We ran DFT-PBEsol on tetragonal ZrO₂ and found that its formation energy from the elements is -3.54 eV/atom. Experiment gives ZrO2 (phase not stated) a formation enthalpy of -1090 kJ/mol (298 K). When CrRhNi₂ (F222) (+1.2% (001) biaxial strain) is calculated with MACE-MPA-0 (machine-learned potential), the volume is 12.2 Å^3/atom. We ran DFT (LDA) on Sn₄GeSi₃ (Cm) and found that its average DOS within approximately ±0.2 eV of the Fermi level is 0.064 states/eV per atom. We ran QSGW on hexagonal Y₂O₃ (P3̄m1) and found that its calculated E_gap is 7.18 eV. In experiments on Y2O3 (Ia-3), the band gap is 5.5 eV. We ran DFT-r2SCAN on NiAl3 (Pmmm) (+0.8% biaxial strain in the (001) plane) and found that its volume is 13.8 Å^3/atom. We ran r2SCAN+D3(BJ) on PtNb₂S₄Se₂ (C2/m) (+2.4% (010) biaxial strain) and found that its d_max from S to its first coordination shell is 2.635 Å and its ε_zz (z normal to the (010) plane) is -0.565 %. When Co₆ZnGe (P4/mmm) (non-spin-polarized) is calculated with rev-vdW-DF2, the average DOS within approximately ±0.2 eV of the Fermi level is 2.200 states/eV per atom. When SrCa₃Po₄ (Pm3̄m) is calculated with DFT-PBEsol, the volume is 35.0 Å^3/atom. We ran DFT-HSE06 on Pb2HgSSe2 (I4mm) and found that its calculated E_gap is 0.00 eV. When La₂Ni₂SnSiAs₂ (P4mm) (-1% (001) biaxial strain) is calculated with DFT-PBEsol, the volume is 20.6 Å^3/atom. We ran DFT-r2SCAN on V₃B₄ (Immm) (sheared by +3% between the [001] and [010] axes) and found that its average DOS within approximately ±0.2 eV of the Fermi level is 0.387 states/eV per atom, its energy relative to the unstrained structure is 5.653 meV/atom and its τ is 7.130 GPa. We ran DFT-PBEsol on Rb₃Cs₃Cd₆AsP₅ (P31m) and found that its calculated minimum direct energy gap is 0.191 eV. We ran PBEsol+DMFT on CuCrTe₂ (Cm) (remark: not the ground state) and found that its calculated E_gap is 0.00 eV. We ran evGW0@r2SCAN on SbN₉ (R3̄) (under an applied pressure of 2 GPa) and found that its calculated E_gap is 4.79 eV. We ran DFT-PBEsol on EuCuSF (P4/nmm) ([001] axis strained uniaxially by +1%) and found that its volume is 15.6 Å^3/atom. Measurements on unstrained EuCuSF (P4/nmm) find a volume of 16.85 Å³/atom (diffraction). When Ba2SrPbTe4 (P2/m) is calculated with N12, the wavenumber of the lowest-lying optical phonon at the Brillouin zone centre (negative if imaginary) is 31.80 1/cm. We ran DFT-r2SCAN on Pt₂NiSi₃ (R3m) (-1% (112̄0) biaxial strain) and found that its a-axis length is 3.763 Å, its unit-cell parameter c is 22.13 Å, its volumetric mass density is 9.670 g/cm3, its avg. NN distance r_NN is 2.366 Å, its shortest Pt–X distance (X in the first shell) is 2.338 Å and its d_max from Pt to its first coordination shell is 2.691 Å. When Hg₃Cd₂Te₅ (R3̄m) is calculated with DFT-r2SCAN (remark: doubtful: it includes the strain energy of another functional's geometry), the formation energy from the elements is -0.16 eV/atom. When PrLuSe₃ (Cmcm) is calculated with DFT-HSE06, the magnetization M is 0.40 μB/atom. We ran HSE06+D3(BJ) on C₆H₁₀N₂₂O₄ (P1̄) (under an applied pressure of 1.5 GPa) and found that its calculated E_gap is 3.97 eV. When CdBe₄S₂Se₃ (Imm2) is calculated with r2SCAN0, the volume is 17.8 Å^3/atom. When AlTi₂C (Cmmm) is calculated with DFT-PBEsol, the R(589 nm) is 54.26 %, the refractive index at 589 nm is 2.884, the extinction coefficient κ (λ = 589 nm) is 3.184, the refractive index at 193 nm is 1.571 and the extinction coefficient κ (λ = 193 nm) is 2.290. We ran HSE06+D3 on CO₂ (Pnma) (under an applied pressure of 4 GPa) and found that its volume is 11.9 Å^3/atom. As measured, CO2 (Pa-3) at ambient pressure has a volume of 14.82 Å³/atom (150 K, diffraction). When C₁₀H₁₆O₅ (P1) (under an applied pressure of 0.5 GPa) is calculated with r2SCAN+D3(BJ), the volume is 7.8 Å^3/atom. Experimentally, C10H16O5 (P1) at ambient pressure has a volume of 8.60 Å³/atom (200 K, diffraction).